First-principles data

compound	symmetry	case	functional	remark	result	measured
a free-standing (101) film of 8 cation layers cut from non-polar orthorhombic (Pbcn) ZrO2	-	indexed on a 5.0 × 5.6 × 5.2 Å cell, with 2 H2O taken up on each face per 41 Å² cell	r2SCAN on r2SCAN+rVV10 geometries	the same calculation in r2SCAN+rVV10 missed its lab check; the Pbcn crystal isn't quite a minimum; it may have no barrier to the lower form; rough, as the bare film leaves this phase; only metastable	adsorption energy per H2O relative to the bare film (negative if favorable) -1.148 eV	-
La3InC	Pm-3m	-	r²SCAN	-	cell length a 5.255 Å	a = 5.2 Å (powder X-ray diffraction)
a free-standing (100) film of 6 cation layers cut from polar orthorhombic (Pca21) HfO2	-	polar axis c, 1×2 cell, bare, doped with 1 Si for Hf per 51 Å² cell, dopants in the second cation layer	one-shot HSE06 on r2SCAN+rVV10 orbitals and geometries	not checked against measurements; the doped film is only metastable; the k-mesh can miss a band edge	ionisation energy I for the face near the dopant sites 8.25 eV; ionisation potential of the surface furthest from the dopants 8.45 eV; electron affinity χ on the dopant side 2.70 eV; electron affinity of the far surface 2.90 eV; calculated band gap (counting any surface states) 5.55 eV	-
aqueous cleavage of the Si-H bond of Si-H at a corner of a ten-atom cage cut from silicon and capped with H, as on a (111) face (a cluster model of silicon) by HF	-	reactants plus 3 explicit H2O, etchant conc. 1 M, direct non-adduct route	r2SCAN-D4/SMD//B3LYP-D4	this method missed its lab check	Gibbs free energy of activation ΔG‡ at 25 °C for the greatest climb from the reactants or any previously reached minimum 107.4 kJ mol⁻¹; log10 of the pseudo-first-order Eyring rate constant per bond in s⁻¹ at 25 °C and 1 mol/L etchant -6.0	-
free-standing rs-MgO(110) (bulk space group Fm-3m, thickness of 10 cation layers)	-	2×2 cell, with 2 × (O replaced by 2 F) on each face per 50 Å² cell	r2SCAN+rVV10	not checked against measurements	cation interlayer relaxation Δd_1,2 vs. bulk (counted from the surface inward, top and bottom averaged) 1.1 %; cation interlayer relaxation Δd_2,3 vs. bulk (counted from the surface inward, top and bottom averaged) -0.5 %; cation interlayer relaxation Δd_3,4 vs. bulk (counted from the surface inward, top and bottom averaged) 0.6 %; cation interlayer relaxation Δd_4,5 vs. bulk (counted from the surface inward, top and bottom averaged) -0.3 %; cation interlayer relaxation Δd_5,6 vs. bulk (counted from the surface inward, top and bottom averaged) 0.4 %	-
rhodium aluminide (RhAl)	Pm-3m, No. 221	randomly distributed Rh vacancies, 6.1 defects per 100 lattice sites, i.e. 12% of the Rh sublattice, static lattice, directionally averaged	r2SCAN + Kubo-Greenwood on PBEsol geometries	not checked against measurements; over 15% unsure, as the sampled cells differ	electrical resistivity in the T → 0 limit 65.1 uOhm cm; ρ_res/c (c = defect concentration) 11 μΩ cm per % of sites	-
AgMo6Te6	C2/m, No. 12	r2SCAN-optimized geometry with lattice parameters b < c < a	GGA-PBEsol	without dispersion, so weakly bound layers or chains may lie too far apart	resistivity × mean free path (constant MFP, based on direction-averaged conductivity) 71.5 ×10⁻¹⁶ Ω m²	-
amorphous SiO2 with 4.1 OH per nm²	-	C atom (in C6H20AlN3; bonded to 3 H and N; C-N 1.45 Å; one of 2 alike) of reacted Al(NMe2)3 (turned into C6H20AlN3 (with H2 from the slab, on O)), coverage 0.69 per nm²	r2SCAN ΔSCF on r2SCAN+rVV10 geometries	not checked against measurements; one small patch, and a learned potential made the glass; the surface is metastable, as it has a lower form; other products may be lower	C 1s core-level shift vs. C bonded to 3 H and N in gaseous tris(dimethylamido)aluminum 0.04 eV; initial-state part of the C 1s shift (relative to C bonded to 3 H and N in gaseous Al(NMe2)3) 0.54 eV; final-state (screening) part of the C 1s shift (relative to C bonded to 3 H and N in gaseous Al(NMe2)3) -0.50 eV	-
Ge(100)-(2×1):H with one H per dimer atom	-	reaction Ge2H6 → GeH2(GeH3)* + H*, 1.28 nm² supercell	optB88-vdW//r2SCAN+rVV10	r2SCAN+rVV10 missed its lab check on barriers	activation energy from the adsorbed state 1.65 eV; transition-state energy referenced to the reactants at infinite separation 1.18 eV	-
a-In-Ga-O (cation ratio In:Ga = 3:1)	-	In atom (bonded to 6 O; 3.86 Å from the defect) at interstitial H (charge +1; as a hydroxyl; nearest metals In at 2.6 Å, In at 2.6 Å, Ga at 2.8 Å, In at 2.8 Å and In at 3.2 Å)	LAK on r2SCAN geometries	such values missed their lab check, which had only other elements; a learned potential made the glass; includes a lasting rearrangement of the glass; the sign means little, as η is near 1	¹¹⁵In quadrupolar coupling constant C_Q -113 MHz	-
cubic zinc-blende AlN with 12.5% of the cations substituted by Zn and 4.17% by Mo	-	σ = 0, single SQS configuration, Al40Zn6Mo2N48	r²SCAN	not checked against measurements	energy relative to the wurtzite phase 27.7 meV per formula unit	-
atomic Cl adsorbed on 4H-SiC(0001), with one H on each top Si atom	-	1.02/nm² coverage	r2SCAN+rVV10	not checked against measurements; at best metastable, as a reacted form is lower in r2SCAN+rVV10; a bond of the surface opens	ΔE_ads (negative means binding) 0.01 eV; adsorption energy relative to ½ Cl2 1.32 eV	-
amorphous In-Ga oxide (In:Ga = 1:5)	-	In atom (with a share of the trapped electrons; neighbours O at 2.18, 2.18, 2.23 and 2.42 Å; nearest metal Ga at 2.64 Å; 1.52 Å from the defect) at an O vacancy (charge 0; the missing O was bonded to 1 In and 2 Ga; nearest metals In at 1.5 Å, Ga at 1.8 Å, Ga at 2.5 Å, Ga at 3.4 Å and Ga at 3.7 Å)	r²SCAN	such values missed their lab check, which had only other elements; a learned potential made the glass	¹¹⁵In quadrupolar coupling constant C_Q -185 MHz; electric field gradient asymmetry parameter 0.69	-
free-standing (100)-cut slab of Pbca TiO2 (brookite) containing 8 layers of metal atoms	-	indexing cell: 9.2 × 5.4 × 5.1 Å, adsorbates: none	one-shot HSE06 on r2SCAN+rVV10 orbitals and geometries	not checked against measurements; one-shot gaps come out too wide in this compound; the k-mesh can miss a band edge	χ (mean of both faces) 4.51 eV; calculated band gap (counting any surface states) 4.23 eV	-
single Mo adatom at a triangular-microfacet step edge (B step) on the (111) face of Ir	-	-	transition-state theory on PBEsol with r2SCAN+rVV10's prefactor	the same calculation in r2SCAN+rVV10 missed its lab check on barriers	per-path rate constant for adatom hopping on the terrace at 25 °C 500 s⁻¹; per-path rate constant for adatom hopping on the terrace at 100 °C 48000 s⁻¹; per-path rate constant for adatom hopping on the terrace at 250 °C 8.8e+06 s⁻¹; per-path rate constant for adatom hopping on the terrace at 400 °C 1.6e+08 s⁻¹	-
amorphous Al2O3 with 7.2 OH/nm²	-	reaction [C5H7O2]* + Mo(NtBu)2(NMe2)2 → NMe2* + [C5H7O2]Mo(NtBu)2(NMe2)* (Mo(NtBu)2(NMe2)2 = bis(tert-butylimido)bis(dimethylamido)molybdenum) at a full inhibitor layer of acetylacetone (enol) (bound by Hacac + OH* → C5H7O2* + H2O; 3.6 per nm²), less one molecule per cell,, 1.11 nm² surface unit cell, gas-phase pressure of 10 Pa	transition-state theory on r2SCAN+rVV10	not checked against measurements; a lower path may exist; crowded by its periodic images; one patch of a glass that a learned potential made; the slab has a lower form; with estimated vibrations	lg(A/s⁻¹) for the forward reaction of the adsorbed reactant, T = 250 °C 8.4; base-10 logarithm of the unimolecular rate constant from the adsorbed state in s⁻¹ at 250 °C -18.0	-
Al-atom interstitial in amorphous SiCN:H film material with hydrogen concentration of 39 at.%	-	+1 charge state, Fermi level at the middle of the gap, averaged over supercells using the most stable site in each	PBEsol on r2SCAN geometries	not checked against measurements; the glass is a bond-switching model; the glass settled further in some cells	insertion energy relative to bulk Al 0.43 eV; solution energy referenced to the isolated Al atom -3.38 eV	-
amorphous form of In2O3	-	O atom (bonded to 4 In at 2.07 to 2.33 Å), pristine, quenched model 4	HSE06 on r2SCAN geometries	such values missed their lab check; a learned potential made the glass	¹⁷O QCC (C_Q) 1.57 MHz	-
gas-phase reaction SeCl(NHtBu) → SeCl + NHtBu	-	-	a collision-limit estimate on ωB97M-V//PBE0-D3(BJ)	not checked against measurements	log10 of an upper bound on the high-pressure rate constant in s⁻¹ at 200 °C -8.5; log10 of an upper bound on the high-pressure rate constant in s⁻¹ at 300 °C -3.8; log10 of an upper bound on the high-pressure rate constant in s⁻¹ at 400 °C -0.4	-
appearance of Si⁺ from gaseous HNSi under electron impact (co-products: NH + 2 e⁻)	-	parent molecule: iminosilylene	ωB97M-V//ωB97X-D3(BJ)	not checked against measurements	thermochemical threshold E_th(0 K) 14.50 eV	-
Ni2Ga3	P-3m1, No. 164	-	r²SCAN	-	cell length a 4.0196 Å; length of lattice vector c 4.8519 Å	a = 4.06, c = 4.9 Å (D5_13 type)
reaction [Fe(H2O)6]³⁺ + HS⁻ ⇌ [Fe(HS)(H2O)5]²⁺ + H2O in aqueous solution	-	ligand, in any protonation state: sulfide	PBE0-D3(BJ)/SMD//B3LYP-D4 with 12 explicit outer waters	the same calculation in ωB97M-V/SMD missed its lab check; the method's mean absolute error on like measurements is 2.2 log units	log stability constant (log₁₀ K) at 25 °C 6.5	-
clean Si-Co-Si trilayer-terminated CoSi2(111)	-	C atom (bonded to 3 H and C; one of 4 alike) of intact adsorbed Zr(NEtMe)4, adsorption density 0.91 nm⁻²	PBEsol ΔSCF on r2SCAN+rVV10 geometries	its lab check passed, but had no case like this	C 1s core-electron binding energy (CEBE) from E_F on a scale anchored to one measured line 285.06 eV	-
polar orthorhombic (Pca21) HfO2 with Fe on 6.25% of the cation sites and compensating vacancies on 1.56% of the O sites	-	stress-free, one quasi-random Hf30Fe2O63 cell, single domain, axis 1 the long one and 3 along the polarization as counted from fluorite	r²SCAN	not checked against measurements	second-order elastic constant C44 84 GPa; second-order elastic constant C55 75 GPa; second-order elastic constant C66 119 GPa	-
(CH3)3CNH adsorbed on Mo/Si-terminated tetragonal MoSi2(110)	-	-	RPBE//rev-vdW-DF2	the same calculation in rev-vdW-DF2 missed its lab check	formation energy referenced to gas-phase CH4, NH3 and H2 3.54 eV	-
amorphous HfO2 with 6.7 OH/nm²	-	reaction O-H* + RuO4 → O-RuO3(OH)*, 1.19 nm² surface unit cell, gas-phase pressure of 10 Pa	transition-state theory on r2SCAN+rVV10	this method missed its lab check on sticking probabilities; a structure isn't fully relaxed; one patch of a glass that a learned potential made; the product can fall back, so it assumes a further step that takes 1 s	base-10 logarithm of the per-site net rate in s⁻¹ at 150 °C, assuming no competing reactions -13.8; base-10 logarithm of the per-site net rate in s⁻¹ at 250 °C, assuming no competing reactions -13.8; base-10 logarithm of the per-site net rate in s⁻¹ at 350 °C, assuming no competing reactions -13.8; base-10 logarithm of the per-site net rate in s⁻¹ at 450 °C, assuming no competing reactions -13.7	-
Sc/Sb co-substituted anatase TiO2 with 2 Sc and 2 Sb on the Ti sublattice per 8 f.u.	-	lowest in energy of the arrangements tried, cell shape and volume relaxed, space group P2221, parent anatase cell axes with a ≤ b	r2SCAN+rVV10	this method missed its lab check	soft-mode frequency ω_s in the a direction 292 cm⁻¹; frequency of the b-polarised soft phonon 292 cm⁻¹; ω_soft (E ∥ c) 194 cm⁻¹; soft-mode dielectric strength normalised to the sum over all polar phonons (E ∥ a) 0.21; fraction of the b-axis ionic permittivity due to the soft mode 0.21; soft-mode fraction of the ionic dielectric constant along c 0.10	-
tantalum monocarbide (TaC)	Fm-3m, No. 225	random substitution of tantalum by titanium, Ta-site fraction 24%, overall site fraction 12.0/100	GGA-PBEsol	-	typical nearest-neighbor distance d(Ti–Ti) 3.08 Å; typical distance d(Ti–Ta) to the closest Ta atom 3.08 Å; typical distance d(Ti–C) to the closest C atom 2.17 Å; typical nearest-neighbor distance d(Ta–Ta) 3.10 Å; typical distance d(Ta–C) to the closest C atom 2.19 Å; typical nearest-neighbor distance d(C–C) 3.09 Å	-
SiCl2N(C(CH3)(NCH(CH3)2))(CH(CH3)2) on the Ni/Si-terminated NiSi(111) surface	-	-	rev-vdW-DF2	this method missed its lab check	formation energy against CH4(g), NH3(g), SiH4(g), HCl(g) and H2(g) 2.56 eV	-
bare (110) face of tungsten	-	reaction Zr(NMe2)4 → Zr(NMe2)3* + NMe2* (Zr(NMe2)4 = tetrakis(dimethylamido)zirconium), 1.13 nm² surface unit cell, gas-phase pressure of 10 Pa	transition-state theory on r2SCAN+rVV10	this method missed its lab check on sticking probabilities; a higher saddle may lie on the way; crowded by its periodic images; the product can fall back, so it assumes a further step that takes 1 s; with estimated vibrations	base-10 logarithm of the per-site net rate in s⁻¹ at 150 °C, assuming no competing reactions 3.8; base-10 logarithm of the per-site net rate in s⁻¹ at 250 °C, assuming no competing reactions 3.2; base-10 logarithm of the per-site net rate in s⁻¹ at 350 °C, assuming no competing reactions 2.6; base-10 logarithm of the per-site net rate in s⁻¹ at 450 °C, assuming no competing reactions 2.3	-
InGaZnO4 in a low-density amorphous state at 5.24 g/cm³	-	In atom (bonded to 5 O; 3.58 Å from the defect) at interstitial H (charge +1; as a hydroxyl; nearest metals Zn at 2.4 Å, Zn at 2.5 Å, In at 2.7 Å, Ga at 3.5 Å and In at 3.6 Å)	HSE06 on r2SCAN geometries	such values missed their lab check, which had only other elements; a learned potential made the glass	¹¹⁵In quadrupolar coupling constant C_Q 342 MHz	-
the gas-phase dissociation Ge(NMe2)4 → Ge(NMe2)3 + NMe2	-	-	B2GP-PLYP-D3(BJ)//ωB97X-D3(BJ)	not checked against measurements	BDE at 0 K 3.16 eV	-